First-principles data

* MnS (space group R-3m), +1.2% biaxial strain in the (0001) plane: DFT (PBEsol) hole eff. mass (directional harmonic avg.) 0.224 m0, highest spin magnetic moment among all atomic sites 3.957 Bohr magnetons, strain energy per atom 1.633 meV per atom, average of the two in-plane principal stresses (tension taken as positive) 1.647 GPa [experimental value: unstrained MnS (α, Fm-3m): ordered moment 5 μB (for Mn, low temperature, neutron diffraction)]
* rhombohedral BaTiO3 (space group R3m, rhombohedral), under uniaxial strain of +2% in the [0001] direction, other dimensions fixed: hybrid DFT (HSE06) calculated minimum vertical band gap 4.706 eV [experimental value: unstrained BaTiO3 (tetragonal, P4mm): smallest direct gap 3.13 eV (single crystal, 298 K, from k^2 extrapolation, optical absorption edge)]
* wurtzite ZnSe (space group P63mc, hexagonal): DFT-LDA average volume per atom 22.3 Å^3/atom [experimental value: volume 22.39 Å³/atom (diffraction)]
* NaLiTaNbO6 (space group R3, rhombohedral): RPBE hole eff. mass (directional harmonic avg.) 3.247 m0
* GeSb2S4 (space group R3m, rhombohedral): PET-OMat-S (machine-learned potential) (remark: doubtful: it includes the strain energy of another functional's geometry) E_f -0.19 eV per atom
* L12 AuCu3, [110]–[001] shear strain: +1.5%: PET-MAD-S 1.6 (machine-learned potential) strain energy per atom 0.578 meV per atom, shear stress σs 0.985 GPa
* HfV3O8 (space group C2/m, monoclinic): CHGNet 0.3.0 (machine-learned potential) softest optical mode frequency at q = 0 (negative if unstable) -126.7 cm⁻¹
* alpha-CdIn2Se4, [110]–[001] shear strain: +2.25%: DFT (PBEsol) mean nearest-neighbor separation 2.610 Å, shortest bond length from Cd to its first coordination sphere 2.635 Å, longest center-to-vertex distance in the Cd coordination polyhedron 2.645 Å